| Compound | Symmetry | experimental value | Theory | Remark | Volume [Å3/atom] |
|---|---|---|---|---|---|
| Mg4Se2IBr3 | Cm | - | r2SCAN+D3(BJ) | - | 25.2 |
| Mg-Au-Cu-Sn compound Mg2Au4CuSn | R-3m | - | DFT-r2SCAN | - | 17.6 |
| TeS | C2 | - | r2SCAN+D3(BJ) | - | 29.0 |
| Zr-Mo-Cu compound Zr2MoCu | P4/mmm | - | DFT-r2SCAN | - | 18.0 |
| Ba3Mg3Au6Zn2Cd | C2 | - | DFT-PBEsol | - | 23.8 |
| B5N4P | I-4m2 | - | SG4 | - | 6.8 |
| VNi | P4/mmm | - | MEAM (force field) | - | 12.4 |
| Ni6SnGeSe8 | Imm2 | - | DFT-r2SCAN | - | 20.3 |
| lanthanum yttrium germanide LaYGe3 | Cmcm | - | DFT-PBEsol | - | 22.8 |
| Pb2Mg2As2O8ClF | C2 | - | DFT-HSE06 | - | 14.7 |
| yttrium bismuth sulfide YBiS | P4/nmm | - | SG4 | - | 24.6 |
| W7Mo5 | C2/m | - | EAM (force field) | - | 15.9 |
| VRh2Ga | I4/mmm | - | MACE-MPA-0 (machine-learned potential) | - | 13.8 |
| Li2ZnSiSeSTe2 | P1 | - | DFT-r2SCAN | - | 24.4 |
| CdHg6SeTe4S2 | Cm | - | CAM-B3LYP | - | 31.7 |
| yttrium niobium oxide Y3NbO7 | C2221 | - | DFT-PBEsol | - | 13.1 |
| Sc2Cu2Al2InSn | Cmmm | - | DFT-HSE06 | - | 18.1 |
| Ir-Pd-Zn compound IrPd2Zn5 | I4/mmm | - | DFT-PBEsol | - | 13.6 |
| indium gallium arsenide In3GaAs4 | Amm2 | - | HISS+SOC | - | 27.8 |
| Mg3Y3RhAgAu | P-6 | - | PET-MAD-S 1.6 (machine-learned potential) | - | 22.5 |
| Ag6BiPSe8 | F-43m | - | PET-OMAD-S (machine-learned potential) | - | 25.8 |
| In6Bi2SbSe3 | C2/m | - | DFT-r2SCAN | - | 27.5 |
| Pb4Sn2S2Te3Se | Cm | - | SevenNet-l3i5 (machine-learned potential) | - | 30.8 |
| zinc actinium oxide ZnAc2O4 | I4/mmm | - | DFT-PBEsol | doubtful: it relaxed to a cell whose proportions differ from the given one's by over 8% | 14.6 |
| ScBiO3 | P21/c | ScBiO3 (C2): volume = 13.73 Å³/atom (diffraction) | DFT-HSE06 | - | 14.1 |
| ZnPb3S3Se | Amm2 | - | SevenNet-0 (machine-learned potential) | - | 25.8 |
| YCr2O6 | P-31m | - | PET-OMat-S (machine-learned potential) | - | 11.8 |
| Pd-Pt-Al compound Pd5PtAl2 | I4/mmm | - | EAM (force field) | - | 15.0 |
| MoBr2Cl2 | C2/m | - | rVV10 | - | 25.4 |
| Pb4Sb2O | I4mm | - | DFT-r2SCAN | - | 28.8 |
| indium gallium sulfide InGaS3 | Cc | - | PET-OMat-S+D3(BJ) (machine-learned potential) | - | 23.6 |
| Fe-Pt-Mn-Ni compound Fe3Pt6Mn2Ni | C2/m | - | HSE12s | not the ground state | 14.9 |